Simulation summary

| Compound | Space group | Case | Theory | Remark | Result | measured |
|---|---|---|---|---|---|---|
| strontium fluoride | Fm-3m | in the unit cell of HgF2 | DFT (PBEsol) | doubtful | hole conductivity effective mass (directional harmonic mean) 1.895 m_e | - |
| AlGaN2 | R3m | under an applied pressure of 4.5 GPa | DFT (PBEsol) | - | hole conductivity effective mass (directional harmonic mean) 0.523 m_e | - |
| KTaO3 | Pm-3m | -3.6% biaxial strain in the (001) plane | rSCAN | doubtful | hole conductivity effective mass (directional harmonic mean) 1.451 m_e | - |
| zircon-type hafnium silicate | - | - | RPBE | - | hole conductivity effective mass (directional harmonic mean) 2.286 m_e | - |
| LiBPbO4 | I-4 | - | DFT (PBEsol) | - | hole conductivity effective mass (directional harmonic mean) 2.565 m_e; polycrystalline shear modulus in the Voigt-Reuss-Hill approximation 33.52 GPa; VRH-averaged elastic modulus E 87.84 GPa; C11 134.2 GPa; C12 50.03 GPa | - |
| zinc-blende indium phosphide | F-43m | under uniaxial strain of -2.25% in the [001] direction | PBE+D3 | - | hole conductivity effective mass (directional harmonic mean) 0.116 m_e; total energy per atom referenced to zero strain 2.112 meV/atom; uniaxial stress (+ tensile, − compressive) -1.124 GPa | unstrained InP (F-43m): hole mass 0.42 m_e (density-of-states) |
| CsCl-type cesium bromide | - | under an applied pressure of 8 GPa | r²SCAN+D3(BJ) | - | hole conductivity effective mass (directional harmonic mean) 0.789 m_e | - |
| wurtzite AlN | P63mc | - | AM05 | - | hole conductivity effective mass (directional harmonic mean) 0.636 m_e | - |
| Al2BP3 | I-4m2 | -0.5% uniaxial strain along [100] | optB86b-vdW | - | hole conductivity effective mass (directional harmonic mean) 0.343 m_e | - |
| BaMg2P2 | P-3m1 | - | DFT (PBE) | - | hole conductivity effective mass (directional harmonic mean) 0.351 m_e | - |
| Bi2O2Se | I4/mmm | +0.75% biaxial strain in the (001) plane | DFT (PBE) | - | hole conductivity effective mass (directional harmonic mean) 0.494 m_e | unstrained Bi2O2Se (I4/mmm): hole mass 2.41 m_e (single crystal, longitudinal, ARPES) |
| InBPSb | R3m | -1.5% biaxial strain in the (0001) plane | DFT (PBEsol) | doubtful: the gap is so narrow that the bands may be inverted | hole conductivity effective mass (directional harmonic mean) 0.166 m_e | - |
| layered lithium cobalt oxide | - | under an applied pressure of 15 GPa | r2SCAN meta-GGA | doubtful | hole conductivity effective mass (directional harmonic mean) 3.120 m_e | - |
| LiBeSb | P4/nmm | - | rSCAN | - | hole conductivity effective mass (directional harmonic mean) 0.237 m_e | - |
| HfPtSi | F-43m | +1.2% biaxial strain in the (001) plane | vdW-DF-C09 | - | hole conductivity effective mass (directional harmonic mean) 0.428 m_e; total energy per atom referenced to zero strain 3.730 meV/atom; mean in-plane stress σ_∥ (positive = tensile) 2.678 GPa | - |
| 2H-tin disulfide | P-3m1 | ε_biax = -1% in the (0001) plane | DFT-LDA | - | hole conductivity effective mass (directional harmonic mean) 0.813 m_e | - |
| alpha-lithium aluminate | R-3m | ε_biax = -0.8% in the (11-20) plane | r2SCAN meta-GGA | doubtful | hole conductivity effective mass (directional harmonic mean) 1.654 m_e | - |
| rhombohedral barium titanate | - | under uniaxial strain of -3% in the [0001] direction | r2SCAN meta-GGA | - | hole conductivity effective mass (directional harmonic mean) 1.198 m_e | - |
| ZnBeS2 | P-4m2 | - | LDA (VWN) | - | hole conductivity effective mass (directional harmonic mean) 0.424 m_e | - |
| layered perovskite strontium orthotitanate | - | ε_biax = -3% in the (001) plane, all other strains zero | r2SCAN meta-GGA | - | hole conductivity effective mass (directional harmonic mean) 1.407 m_e; total energy per atom referenced to zero strain 29.49 meV/atom; mean in-plane stress σ_∥ (positive = tensile) -12.13 GPa | - |
| AlIn2P2As | I-4m2 | - | LAK | - | hole conductivity effective mass (directional harmonic mean) 0.257 m_e | - |
| AlBP2 | P-4m2 | - | DFT (PBEsol) | - | hole conductivity effective mass (directional harmonic mean) 0.314 m_e | - |
| cubic perovskite cesium calcium bromide | - | - | SCAN | - | hole conductivity effective mass (directional harmonic mean) 1.378 m_e | - |
| magnesite (MgCO3) | R-3c | - | TPSS | - | hole conductivity effective mass (directional harmonic mean) 3.216 m_e | - |